DFT results

Br6CsTa (space group R-3) was studied in HSE06, where its theoretical band gap equals 2.5 eV. Within PBE0, Ca4Hf3O10 (space group I4/mmm) is found to have a theoretical smallest direct gap of 6.302 eV. Within MACE-MPA-0 (machine-learned potential), Al3As3Ga4N4 (space group Imm2) (remark: doubtful: it relaxed to a cell whose proportions differ from the given one's by over 8%) is found to have a volume of 16 Å³/atom. GaGePt6 (space group I-42m) ((001) biaxial strain, ε = -1.6%) was studied in r2SCAN, where its strain normal to the (001) plane equals 2.118 %. Sr3Sb2O8 (space group R-3m) was studied in PBEsol, where its volume equals 16 Å³/atom. CuLaP (space group P63/mmc) (in the LaPdP lattice) was studied in r2SCAN, where its density of states within about 0.2 eV of the Fermi level equals 0.866 states/eV per atom, its shear modulus (Hill average) equals 42.64 GPa, its Young's modulus (Hill average) equals 107.5 GPa, its elastic constant C11 equals 132.6 GPa, its elastic constant C12 equals 28.42 GPa and its elastic constant C13 equals 62.53 GPa. B2Co (space group Pmmn) was studied in r2SCAN, where its volume equals 8 Å³/atom. Within mBEEF, Ag3Se4Te (space group C2/m) (remark: doubtful: it includes the strain energy of another functional's geometry) is found to have an energy relative to the C2/m order with 42% unlike pairs of 0.029 meV/atom. CuCo5Ge3 (space group P63/mcm) was studied in PBEsol, where its volume equals 11 Å³/atom. Within r2SCAN+D3(BJ), C2H7N3O2 (space group P-1) ((010) biaxial strain, ε = -1.2%) is found to have a volume of 8 Å³/atom. Measurements on unstrained C2H7N3O2 (P-1) find a volume of 7.98 Å³/atom (293 K, diffraction). Within HSE06, Ba2NiI (space group P21/m) (on the lattice of Sr2NiI) is found to have a theoretical band gap of 0.0 eV. Within r2SCAN+D3(BJ), HfS3SeZr (space group Pm) is found to have a lattice constant a of 5.962 Å, a lattice constant b of 3.676 Å, a lattice constant c of 6.361 Å, a density of 5.299 g/cm³, a mean distance to the nearest neighbour of 2.559 Å and a β of the conventional cell of 90.17 °. NaCa2Ga4 (space group Immm) (-2.25% biaxial strain in the (100) plane) was studied in WC, where its density of states within about 0.2 eV of the Fermi level equals 0.538 states/eV per atom. Within SevenNet-l3i5 (machine-learned potential), TaCo5 (space group P-62m) is found to have a bulk modulus of 196 GPa. Within PBEsol, AlV2 (space group I4/mmm) (in the Nb2Al lattice) is found to have an elastic constant C13 of 30.75 GPa, an elastic constant C33 of 116.7 GPa, an elastic constant C44 of 65.35 GPa, a Poisson's ratio (Hill average) of 0.164, a longitudinal speed of sound in a polycrystal of 5.337 km/s and a transverse speed of sound in a polycrystal of 3.383 km/s. Within PBEsol, Si4TaTiW2 (space group Pmm2) is found to have an energy of formation of -0.3 eV/atom. Within HSE06, BNi3Sr (space group Imma) (remark: without LO-TO splitting) is found to have a top optical phonon of 571 cm-1. Al3NiTi (space group P3m1) (in the TiAgAl3 lattice) was studied in PBEsol, where its density of states within about 0.2 eV of the Fermi level equals 0.775 states/eV per atom. Ga2S2Se3Zn2 (space group P-3m1) was studied in rev-vdW-DF2 (remark: without LO-TO splitting), where its top optical phonon equals 407 cm-1. 2H-NbTe2 (space group P63/mmc) was studied in LDA, where its volume equals 25 Å³/atom. In the lab, NbTe2 (C2/m) shows a volume of 26.20 Å³/atom (diffraction). Within r2SCAN, an atomically thin sheet of BiIO (in-plane strain: +1.5%, biaxial) is found to have a hole mass (harmonic mean over directions) of 0.531 m_e, an energy relative to the unstrained cell of 4.130 meV/atom and a mean in-plane stress, positive in tension of 1.760 N/m. Within vdW-DF2, Mo3S8V (space group P-6m2) is found to have a volume of 20 Å³/atom. Within MS1, Co2MnNi (space group P4/mmm) is found to have a density of states within about 0.2 eV of the Fermi level of 0.534 states/eV per atom, a mean Fermi velocity of 4.500 10⁵ m/s, a spin polarisation near the Fermi level of -37.95 % and a largest spin moment on one atom of 3.607 μB. Within PBEsol, CoRuP2 (space group P21/m) (+1% uniaxial strain along [010], other dimensions held) is found to have a theoretical band gap of 0.0 eV. CsCuF3 (space group P4/mbm) was studied in HSE06, where its net moment equals 0.2 μB/atom. Within WC, Fe3Pt2Pd3 (space group P-4m2) is found to have a net moment of 1.4 μB/atom. NiPdSr2 (space group P63/mmc) was studied in r2SCAN, where its density equals 4.527 g/cm³, its mean distance to the nearest neighbour equals 2.811 Å, its lattice constant a equals 4.258 Å and its mean distance from the Pd site to its 3 nearest neighbours equals 2.458 Å. CoMo4Ti5 (space group P4/mmm) was studied in vdW-DF-C09, where its net moment equals 0.0 μB/atom. AgCoS2 (space group P63/mmc) was studied in PBEsol, where its volume equals 17 Å³/atom. CuIO2Sr2 (space group R-3m) ((0001) biaxial strain, ε = -1.6%) was studied in HSE06, where its theoretical band gap equals 4.1 eV. Within PBEsol, ordered In0.6Sc0.4N (space group C2/m) ([001] axis strained uniaxially by +2%) is found to have a theoretical smallest direct gap of 1.593 eV. BiSbSc2Se6 (space group Cm) was studied in rVV10, where its energy of formation equals -1.0 eV/atom.